Simulation summary

Task: estimate the DFT (r2SCAN) result for Ge1 Ir2 Zn1 (Fm3̄m).
Answer: V/N 14 Å3/atom

Q: What does HSE12 give for Be1 H1 Mg1 Sb1 (P3m1)?
A: The V/N is 15 Å3/atom.

Task: estimate the r²SCAN+D3(BJ) result for CdI2-type VTe₂.
Answer: V/N 26 Å3/atom
Experimentally, VTe2 (C2/m) has a volume of 24.47 Å³/atom (diffraction).

Task: estimate the DFT (r2SCAN) result for O4 Sn1 Ti1 (I4̄m2).
Answer: V/N 13 Å3/atom